compound & space group & observed & theory & V/N [Å3/atom] \\
\hline
HfZrO$_4$ & P2$_1$/c, No. 14 & - & PET-OMat-S+D3(BJ) (machine-learned potential) & 12.7 \\
orthorhombic NiGe & Pnma & volume 13.40 Å³/atom (diffraction) & PET-OMat-S (machine-learned potential) & 13.6 \\
Ru$_2$GaP & P2$_1$, No. 4 & - & PBE & 14.0 \\
CuAu-ordered Ga$_2$AsP & P$\bar{4}$m2, No. 115 & - & GFN1-xTB (tight binding) & 23.2 \\
TiTaC$_2$ & R$\bar{3}$m, No. 166 & - & PBEsol & 10.4 \\
half-Heusler LiMgAs & - & - & PBE & 19.9 \\
GeSiC$_2$ & I$\bar{4}$2d, No. 122 & - & PBE & 11.3 \\
TiS$_2$ & P$\bar{3}$m1, No. 164 & volume 18.96 Å³/atom (diffraction) & r2SCAN+rVV10 & 19.3 \\
Al4As3Sb & Pm & - & PBE & 25.0 \\
HfSiO$_4$ & F$\bar{4}$3m, No. 216 & HfSiO4 (I41/amd): volume 10.73 Å³/atom (diffraction) & MACE-MPA-0+D3(BJ) (machine-learned potential) & 23.3 \\
In$_3$Ga$_2$As$_3$Sb$_2$ & R3m, No. 160 & - & PBEsol & 28.5 \\
Hg$_7$Se$_2$Te$_5$ & Cm, No. 8 & - & r2SCAN & 33.8 \\
Ti$_2$TaNbC$_4$ & Cm, No. 8 & - & PBEsol & 10.5 \\
theta-Al$_2$Cu & - & volume 14.96 Å³/atom (diffraction) & PET-OMAD-S (machine-learned potential) & 14.5 \\
SnSSe & Cm, No. 8 & - & PET-MAD-S 1.6+D3(BJ) (machine-learned potential) & 24.5 \\
θ-TaN & P$\bar{6}$m2, No. 187 & volume 10.78 Å³/atom (diffraction) & PBEsol & 10.6 \\
Ga$_5$P$_2$As$_3$ & Imm2, No. 44 & - & PET-OMAD-S+D3(BJ) (machine-learned potential) & 21.0 \\
ReRu3 & P63/mmc & - & SevenNet-0 (machine-learned potential) & 14.2 \\
SrCa & P4/mmm, No. 123 & - & PBE & 48.7 \\
MgCd$_2$ZnSe$_4$ & I$\bar{4}$, No. 82 & - & PBE & 27.7 \\
In$_4$Al$_3$GaS$_3$Se$_5$ & Pm, No. 6 & - & PET-OMAD-S+D3(BJ) (machine-learned potential) & 24.3 \\
ZnTe & F-43m & volume 28.08 Å³/atom (diffraction) & rev-vdW-DF2 & 29.5 \\
MoRu & P$\bar{6}$m2, No. 187 & - & PET-MAD-S 1.6 (machine-learned potential) & 14.6 \\
SrLaBi & I4/mmm, No. 139 & - & PET-OMat-S (machine-learned potential) & 37.1 \\
Sr$_2$MnSnO$_6$ & P$\bar{3}$m1, No. 164 & - & SevenNet-l3i5 (machine-learned potential) & 14.7 \\
In$_2$GaAlO$_6$ & Cm, No. 8 & - & PBE & 11.7 \\
Be$_2$Zn$_3$CdTe$_6$ & P1, No. 1 & - & PBEsol & 26.7 \\
BaSrTiHfO$_6$ & I$\bar{4}$, No. 82 & - & MACE-MPA-0 (machine-learned potential) & 13.6 \\
In$_2$SeS & Pmn2$_1$, No. 31 & - & PBEsol+D3 & 24.0 \\
Ba$_2$TiVS$_6$ & P$\bar{3}$m1, No. 164 & - & PBE & 22.6 \\
FeNiSe$_2$ & P$\bar{3}$m1, No. 164 & - & PBE & 15.2 \\
NbPS & Immm, No. 71 & volume 16.08 Å³/atom (diffraction) & PBE & 16.3 \\